Simulation summary

tetragonal ordered Sr0.5Ca0.5O in P4/mmm, F atom occupying an O lattice site (next to 2 Ca and 4 Sr), 1 of 16 replaced by HSE => theoretical largest gap near E_F 4.838 eV, theoretical electronic gap between occupied and empty levels 0.000 eV
rhombohedral Ba2PbB6O12 in R-3, neutral Ba vacancy, 42-atom supercell by LAK => theoretical largest gap near E_F 2.573 eV, theoretical electronic gap between occupied and empty levels 2.573 eV
tetragonal MgInAlSe4 in I-4 by GW (G0W0 from r²SCAN) => theoretical largest gap near E_F 3.201 eV, theoretical electronic gap between occupied and empty levels 3.201 eV
rhombohedral Mg3Pb4S3Se4 in R3m by LDA => theoretical largest gap near E_F 0.296 eV, theoretical electronic gap between occupied and empty levels 0.296 eV
β-MgMoO4, Se atom occupying an O lattice site (site 1 of 5), 1 of 32 replaced by HSE => theoretical largest gap near E_F 4.189 eV, theoretical electronic gap between occupied and empty levels 4.189 eV [measured: MgMoO4 (C2/m): optical gap = 4.97 eV (the energy at which the edge's Urbach tails converge, from 100 to 500 K, by optical absorption, on a single crystal)]
cubic Gd2Ti2O7 in Fd-3m, vanadium atom occupying a Ti lattice site, 1 of 8 replaced by HSE (remark: doubtful) => theoretical largest gap near E_F 2.952 eV [measured: undoped Gd2Ti2O7 (cubic pyrochlore, Fd-3m): band gap = 3.5 eV]
trigonal SnGe11 in P31m, neutral Sn antisite on the Ge site (site 1 of 5), 36-atom supercell by PBE0-1/3 => theoretical largest gap near E_F 1.547 eV, theoretical electronic gap between occupied and empty levels 1.547 eV
rhombohedral SnSb2Te4 in R-3m, Cd atom occupying a Sb lattice site, 1 of 8 replaced by HSE => theoretical largest gap near E_F 0.674 eV, theoretical electronic gap between occupied and empty levels 0.000 eV
tetragonal Cu2ZnSnS4 in I-42m by B3PW91 => theoretical largest gap near E_F 1.473 eV, theoretical electronic gap between occupied and empty levels 1.473 eV
SrSc2O4 in Cmcm, Lu substituting for Sc, 1 in 12 by HSE => theoretical largest gap near E_F 4.496 eV, theoretical electronic gap between occupied and empty levels 4.496 eV
orthorhombic CaZnO2 in Pnma, neutral O vacancy (5-fold site), 32-atom supercell by DD-RSH-CAM => theoretical largest gap near E_F 3.719 eV, theoretical electronic gap between occupied and empty levels 3.719 eV
Sc3In3Ga2N8 in Cm, neutral In-on-Ga antisite (5-fold site), 48-atom cell by DD-RSH-CAM => theoretical largest gap near E_F 2.361 eV, theoretical electronic gap between occupied and empty levels 2.361 eV